Computed values

PBEsol gives tetragonal KNaP$_{2}$Zn$_{2}$ in P4mm an average volume per atom of 20.6 Å^3/atom. r2SCAN gives NaCdP in P63/mmc an average volume per atom of 22.4 Å^3/atom. HSE06 predicts that rhombohedral Al$_{5}$Ga$_{2}$P$_{4}$Sb$_{3}$ in R3m (biaxial ε$_{∥}$ = +4.5%, (11$\bar{2}$0) plane) has an average volume per atom of 25.7 Å^3/atom. Experiment gives unstrained MoN (P63mc) a volume of 10.01 Å³/atom (diffraction). BEEF-vdW predicts that MoN in P63/mmc (-0.75% uniaxial strain along [0001]) has an average volume per atom of 10.1 Å^3/atom. MS1 gives PbHg3ZnS5 in R3m an average volume per atom of 26.5 Å^3/atom. PBEsol predicts that rhombohedral CsO$_{2}$Tl in R$\bar{3}$m (biaxial ε$_{∥}$ = -1.5%, (0001) plane) has an average volume per atom of 17.6 Å^3/atom. r2SCAN predicts that monoclinic Ba$_{2}$CaGeTe$_{4}$ in P2/m has an average volume per atom of 36.6 Å^3/atom. r²SCAN-L predicts that tetragonal AlCu$_{2}$Ti$_{3}$ in P4/mmm has an average volume per atom of 14.8 Å^3/atom.